[r2SCAN+rVV10] trigonal Re2CuTlO8 (P-3m1, trigonal): mass density = 6.24 g/cm3, E_hull (compound itself excluded from the hull) = 56 meV atom⁻¹, cohesive energy (E_coh) = 5.28 eV/atom
[DFT (PBE)] orthorhombic Be3Cs2S4 (C222, orthorhombic): average volume per atom = 21.9 Å³ per atom
[r2SCAN meta-GGA] hexagonal V3Ti3Ge2B (P-62m, hexagonal), spin-paired calculation: mass density = 6.04 g/cm3, cohesive energy (E_coh) = 5.27 eV/atom, Fermi-level density of states = 1.16 per eV per atom
[r2SCAN meta-GGA] InI (Cmcm): G = 9 GPa, modulus of elasticity = 22 GPa
[r2SCAN meta-GGA] crednerite (MnCuO2): theoretical bandgap = 0.00 eV
[r2SCAN meta-GGA] CeCoGa5 (P4/mmm): magnetic moment = 0.10 μB per atom
[r2SCAN+U] Cd3Mn2O5 (R-3m): maximum atomic magnetic moment μ_max = 4.28 μB, saturation magnetic polarisation Js = 0.00 T, absolute value of the spin polarization at EF = 0.0 %, energy of the lowest non-ferromagnetic order relative to the ferromagnetic state = -35 meV per magnetic atom
[r2SCAN+rVV10] orthorhombic AlRbF4 (Cmcm, orthorhombic): average volume per atom = 14.6 Å³ per atom; vs experiment: AlRbF4 (P4/mbm): volume 13.74 Å³/atom (diffraction)
[DFT (PBE)] HgSe (Pnma): magnetic moment = 0.00 μB per atom
[HSE06 hybrid DFT] monoclinic TlLuP2O8 (C2/m, monoclinic): magnetic moment = 0.00 μB per atom
[r2SCAN meta-GGA] Au3Ga (Pmmn): E_f = -0.05 eV/atom
[r2SCAN+rVV10] orthorhombic Ta5OsSe3 (Pmmn, orthorhombic): average volume per atom = 18.6 Å³ per atom
[r2SCAN+rVV10] tetragonal MnCuCs2F6 (I4/mmm, tetragonal): conduction band edge spin splitting = 3.08 eV
[r2SCAN meta-GGA] hexagonal Ta3NiS6 (P6322, hexagonal): average volume per atom = 17.3 Å³ per atom
[HSEsol] cubic MgNaP (P-43m, cubic): E_f = -0.67 eV/atom
[HSE06 hybrid DFT] orthorhombic AuCs2O2Br (Cmcm, orthorhombic): theoretical minimum direct energy gap = 3.56 eV
[a learned potential, on a structure that the potential relaxed and DFT didn't] monoclinic GaB3S4 (Pm, monoclinic): MLIP-relaxed volume (no DFT relaxation) = 15.47 Å³ per atom, MLFF formation energy E_form of the MLFF-optimised structure without DFT re-optimisation = -0.419 eV/atom, MLP-predicted formation energy with respect to competing phases for a structure relaxed by the MLP only, without DFT = 198 meV atom⁻¹
[r2SCAN meta-GGA] orthorhombic NiFeP2 (Pmc21, orthorhombic): E_f = -0.41 eV/atom
[r2SCAN+rVV10] Rb2CdF4 (I4/mmm): K0 = 47 GPa
[r2SCAN meta-GGA] rhombohedral InScS2 (R-3m, rhombohedral): average volume per atom = 22.7 Å³ per atom
[r2SCAN meta-GGA] cubic IrMg2H7 (Fm-3m, cubic): E_f = -0.22 eV/atom
[DFT (PBEsol)] Ti2FeCu2 (I4/mmm): average volume per atom = 12.8 Å³ per atom
[r2SCAN meta-GGA] tetragonal CuYAs2 (P4/nmm, tetragonal): mass density = 6.70 g/cm3, E_hull (compound itself excluded from the hull) = -23 meV atom⁻¹, cohesive energy (E_coh) = 4.37 eV/atom, Fermi-level density of states = 0.21 per eV per atom
[rev-vdW-DF2] trigonal SiS2 (P3121, trigonal): E_f = -0.56 eV/atom; vs experiment: SiS2 (Ibam): formation enthalpy -250.6 kJ/mol (298 K)